NiCu<sub>3</sub> (I4/mmm) by MACE-MPA-0 (machine-learned potential) (remark: without LO-TO splitting) → highest zone-center phonon 244 cm⁻¹
copper thiogallate (P4/mmm), -1.6% uniaxial strain along [001] by PBEsol+D3 → theoretical band gap 0.00 eV; vs experiment: unstrained CuGaS2 (chalcopyrite, I-42d): band gap = 2.43 eV
InAlAsSb (P3m1) by GGA-PBE → density 4.763 g/cm³, mean distance to the nearest neighbour 2.641 Å, lattice constant a 4.345 Å, lattice constant c 7.219 Å, mean distance from the In site to its 4 nearest neighbours 2.743 Å
W<sub>2</sub>Mo<sub>2</sub>Se<sub>3</sub>Te<sub>5</sub> (Pm) by PBE+D3(BJ) → density of states within about 0.4 eV of the Fermi level 0.336 states/eV per atom
ordered Sn<sub>0.4</sub>Si<sub>0.6</sub> (Imm2), -0.5% biaxial strain in the (100) plane by DFT-LDA → theoretical band gap 0.00 eV
NiBr2, sheet, +1% uniaxial strain in its plane, at right angles to a shortest lattice vector by GGA-PBEsol → magnetic moment 0.67 μB per atom
AgCuAl2 (P-6m2) by GGA-PBEsol → density of states within about 0.2 eV of the Fermi level 0.266 states/eV per atom, mean Fermi velocity 8.590 10⁵ m/s
ZnGeN2 (R3m), +1.6% biaxial strain in the (0001) plane by DFT-LDA → strain normal to the (0001) plane -0.842 %
tetracobalt nitride (P-43m) by r²SCAN → magnetic moment 1.06 μB per atom
TlBr, sheet, +0.8% biaxial strain in its plane by PET-OMAD-S (machine-learned potential) → lowest optical phonon at the zone centre (negative if imaginary) 20.15 cm⁻¹
Ba<sub>2</sub>RuFeO<sub>6</sub> (P-3m1) by r²SCAN → magnetic moment 0.20 μB per atom
Mo<sub>3</sub>SnS<sub>8</sub> (Imm2) by PBE+D3(BJ) → volume 18.6 Å³ per atom
GdNdFe<sub>12</sub>P<sub>7</sub> (P-6) by PBE+U → lattice constant a 9.004 Å, lattice constant c 3.670 Å
SnSc<sub>2</sub>Te<sub>4</sub>, 2D sheet by HSE → theoretical band gap 1.11 eV
LaPd<sub>2</sub>Ge<sub>2</sub> (I4/mmm) by GGA-PBEsol → resistivity times mean free path, ρλ (along c) 8.640 10⁻¹⁶ Ω m²
Ga<sub>6</sub>PAs<sub>5</sub> (Cm), -2.25% biaxial strain in the (001) plane by GFN1-xTB (tight binding) → energy relative to the unstrained cell 9.284 meV/atom, mean in-plane stress, positive in tension -2.945 GPa
zinc-blende ZnTe by DFT-LDA → volume 27.3 Å³ per atom; vs experiment: volume = 28.22 Å³/atom (diffraction)
zinc monoselenide (P6<sub>3</sub>mc), on the lattice of ZnS by HSE06@PBE → theoretical band gap 2.92 eV; vs experiment: unstrained ZnSe (F-43m): band gap = 2.82 eV
carborundum (P-6m2) by r²SCAN → formation energy 1.12 eV per atom; vs experiment: SiC (phase not stated): formation enthalpy = -67 kJ/mol (298 K)
TaNbO5 (Pm) by r²SCAN (remark: doubtful: it includes the strain energy of another functional's geometry) → formation energy -3.01 eV per atom
LiFeSbO<sub>4</sub> (Pnma) by DFT-LDA (remark: not the ground state) → density of states within about 0.4 eV of the Fermi level 0.382 states/eV per atom, spin polarisation near the Fermi level -71.02 %, largest spin moment on one atom 3.644 μB
LiAg<sub>2</sub> (Fd-3m), +1% biaxial strain in the (001) plane by GGA-PBE → volume 20.0 Å³ per atom
MnCoRh6 (P4/mmm), on the lattice of MnCoPt6 by r²SCAN → mean distance to the nearest neighbour 2.717 Å, mean distance from the Rh site to its 12 nearest neighbours 2.755 Å
Ba<sub>2</sub>ZrSnO<sub>6</sub> (P4/mmm), P4/mmm order with 33% unlike pairs by GGA-PBEsol → volume 14.3 Å³ per atom
HfSeTe, 2D sheet by GGA-PBEsol → lowest optical phonon at the zone centre (negative if imaginary) 90.22 cm⁻¹
ordered Sc<sub>0.25</sub>Al<sub>0.75</sub>N (P3m1), at 8 GPa by GW (G₀W₀@PBE) → theoretical band gap 4.45 eV
Pb<sub>3</sub>ZrTi<sub>2</sub>O<sub>9</sub> (P4mm), -0.75% biaxial strain in the (001) plane by GGA-PBE → hole mass (harmonic mean over directions) 0.621 m_e, energy relative to the unstrained cell 0.407 meV/atom, mean in-plane stress, positive in tension -0.818 GPa
NbMnCoAl (F-43m), -0.5% biaxial strain in the (001) plane by DFT-LDA → lowest optical phonon at the zone centre (negative if imaginary) 226.8 cm⁻¹
Hf<sub>2</sub>TiNb<sub>2</sub>N<sub>5</sub> (R3m) by PET-OMat-S (machine-learned potential) (remark: without LO-TO splitting) → highest zone-center phonon 541 cm⁻¹
Mn<sub>3</sub>PtNi<sub>2</sub>Sb<sub>3</sub> (P3m1) by LDA (VWN) → magnetic moment 1.33 μB per atom
AuCu3O2 (R-3m) by GGA-PBEsol → formation energy -0.23 eV per atom
ordered Ti<sub>0.5</sub>Hf<sub>0.5</sub>O<sub>2</sub> (F-43m) by DFT-LDA → static dielectric constant 4.9; vs experiment: Ti0.5Hf0.5O2 (alloy, Pbcn): static permittivity = 33 (293 K, dielectric measurement at 1 kHz)